First-principles data

| formula | symmetry | method | remark | result | lab value |
|---|---|---|---|---|---|
| TiSiC₂ | P3m1 | PBE | doubtful | average high-frequency dielectric constant 14.61; polarization-averaged long-wavelength refractive index 3.822 | - |
| NaLi₅Cl₄Br₂ | C2/m | PBEsol | - | average high-frequency dielectric constant 3.118; polarization-averaged long-wavelength refractive index 1.766 | - |
| InGa3Al2P6 | C2 | r2SCAN | - | average high-frequency dielectric constant 8.725; polarization-averaged long-wavelength refractive index 2.954 | - |
| fluorite CdF2 | Fm-3m | PBEsol | - | average high-frequency dielectric constant 2.868; polarization-averaged long-wavelength refractive index 1.694; birefringence (ne − no) 0.000 | electronic permittivity 2.4 (fluorite), refractive index 1.562 (at 589 nm) |
| zircon-type HfSiO₄ | - | PBEsol | - | average high-frequency dielectric constant 3.969 | HfSiO4 (phase not stated): electronic permittivity 3.8 |
| NaCl-type SrTe | - | PBEsol | - | average high-frequency dielectric constant 6.208; polarization-averaged long-wavelength refractive index 2.492; birefringence (ne − no) 0.000 | refractive index 2.408 (at 589 nm) |
| tetragonal BaTiO₃ | P4mm | PBE | - | average high-frequency dielectric constant 5.900; polarization-averaged long-wavelength refractive index 2.429 | electronic permittivity 5.76 (approximate, square of visible refractive index 2.4), refractive index 2.4 (perovskite) |
| Mg₃Zn₃Te₅Se | P31m | PBEsol | doubtful | average high-frequency dielectric constant 7.138; polarization-averaged long-wavelength refractive index 2.672 | - |
| corundum-type In₂O₃ | R3̄c | PBE | doubtful | average high-frequency dielectric constant 5.309; polarization-averaged long-wavelength refractive index 2.304 | In2O3 (Ia-3): electronic permittivity 4.08 (single crystal); In2O3 (cubic, Ia-3): refractive index 2.093 (at 589 nm) |
| Sr2TiSnO6 | I4/m | PBEsol | - | average high-frequency dielectric constant 4.984; polarization-averaged long-wavelength refractive index 2.233; birefringence (ne − no) 0.018 | - |
| AgCu₃O₂ | R3̄m | PBEsol | doubtful | average high-frequency dielectric constant 9.465 | - |
| Hf₂TiSiO₈ | I4̄m2 | PBE | - | average high-frequency dielectric constant 4.458; polarization-averaged long-wavelength refractive index 2.111; birefringence (ne − no) 0.155 | - |
| PbCdTe₂ | R3m | PBE+D3(BJ) | doubtful | average high-frequency dielectric constant 11.90; polarization-averaged long-wavelength refractive index 3.449 | - |
| ZnSiN₂ | P3m1 | PBEsol | doubtful | average high-frequency dielectric constant 5.983; polarization-averaged long-wavelength refractive index 2.446 | ZnSiN2 (Pna21): refractive index 2.205 (film, at 676.4 nm, along c, TE max guided mode, assumed to be n_z) |
| TiSnP₂N₆ | Imm2 | PBE | doubtful | average high-frequency dielectric constant 6.239; polarization-averaged long-wavelength refractive index 2.498 | - |
| Mg₃ZnSnSiO₈ | R3m | PBEsol | - | average high-frequency dielectric constant 3.748; polarization-averaged long-wavelength refractive index 1.936; birefringence (ne − no) -0.035 | - |
| GeSiO₄ | C222₁ | r2SCAN+D3(BJ)-ATM | - | average high-frequency dielectric constant 2.469; polarization-averaged long-wavelength refractive index 1.571 | - |
| Cs₂AgBi | Cmcm | PBE | doubtful | average high-frequency dielectric constant 7.568; polarization-averaged long-wavelength refractive index 2.751 | - |
| InAl₄Sb₅ | R3m | PBE | doubtful | average high-frequency dielectric constant 14.52; polarization-averaged long-wavelength refractive index 3.811 | - |
| ScGaYAlN4 | Pm | PBEsol | - | average high-frequency dielectric constant 6.355; polarization-averaged long-wavelength refractive index 2.521 | - |
| Sn2AsPCl2 | Pm | LDA | - | average high-frequency dielectric constant 7.785; polarization-averaged long-wavelength refractive index 2.790 | - |
| Pb₂AlTaO₆ | Fm3̄m | PBEsol | - | average high-frequency dielectric constant 6.593; polarization-averaged long-wavelength refractive index 2.568; birefringence (ne − no) 0.000 | - |
| ScF3 | Pm-3m | PBE | - | average high-frequency dielectric constant 2.230; polarization-averaged long-wavelength refractive index 1.493; birefringence (ne − no) 0.000 | refractive index 1.401 (at 589 nm) |
| Sr₂ZrTiO₆ | I4/m | PBE | - | average high-frequency dielectric constant 5.339; polarization-averaged long-wavelength refractive index 2.311; birefringence (ne − no) 0.017 | - |
| GaN | - | PBE | - | average high-frequency dielectric constant 6.025; polarization-averaged long-wavelength refractive index 2.454 | electronic permittivity 5.35 (hexagonal, 298 K), refractive index 2.33 |
| ScInAlGaO6 | R3 | PBEsol | - | average high-frequency dielectric constant 4.374; polarization-averaged long-wavelength refractive index 2.091; birefringence (ne − no) -0.042 | - |
| Al2SbP | Cm | PBE | - | average high-frequency dielectric constant 10.43; polarization-averaged long-wavelength refractive index 3.229 | - |
| LiNbO3-type MgTiO₃ | - | PBEsol | - | average high-frequency dielectric constant 5.157; polarization-averaged long-wavelength refractive index 2.271; birefringence (ne − no) -0.109 | MgTiO3 (geikielite (hexagonal), R-3): refractive index 2.19 (mean index) |
| SnGeSi₂O₈ | P1̄ | PBEsol | - | average high-frequency dielectric constant 3.982; polarization-averaged long-wavelength refractive index 1.996 | - |
| Be₅ZnO₆ | P31m | PBE | - | average high-frequency dielectric constant 3.332; polarization-averaged long-wavelength refractive index 1.825; birefringence (ne − no) 0.022 | - |
| AlAs | - | PBE | - | average high-frequency dielectric constant 9.603; polarization-averaged long-wavelength refractive index 3.099; birefringence (ne − no) 0.000 | electronic permittivity 8.16, refractive index 3.2 (sphalerite, at 540 nm) |
| Li₄Zn₄As₃P | P4̄3m | PBE | doubtful | average high-frequency dielectric constant 11.89; polarization-averaged long-wavelength refractive index 3.448 | - |